formula, symmetry, system, experiment, method, calculated band gap [eV]
KTaO3, Pm-3m, -, "band gap 3.5 eV (perovskite, approximate)", GW (G0W0@PBE), 3.3
ordered In0.75Al0.25N, "Cmmm, orthorhombic", -, -, DFT-r2SCAN, 1.0
intermetallic Ti3Ag, "Pm-3m, cubic", -, -, DFT-r2SCAN, 0.0
CsPbBrCl2 perovskite, "P4/mmm, tetragonal", -, "CsPbBrCl2 (alloy, Pnma): band gap 2.88 eV", LDA (VWN), 1.5
ZrMoO6 (zirconium molybdenum oxide), "Pmm2, orthorhombic", ε_biax = -3% in the (100) plane, -, DFT-r2SCAN, 0.0
HgPtAs2 (mercury platinum arsenide), "R3m, rhombohedral", -, -, DFT-r2SCAN, 0.0
CsO3Cl, "R3m, rhombohedral", ε_biax = +0.75% in the (11-20) plane, -, PBE0@PBE, 7.9
PtMoSe3Te, "P3m1, trigonal", -, -, PBE+D3(BJ), 0.0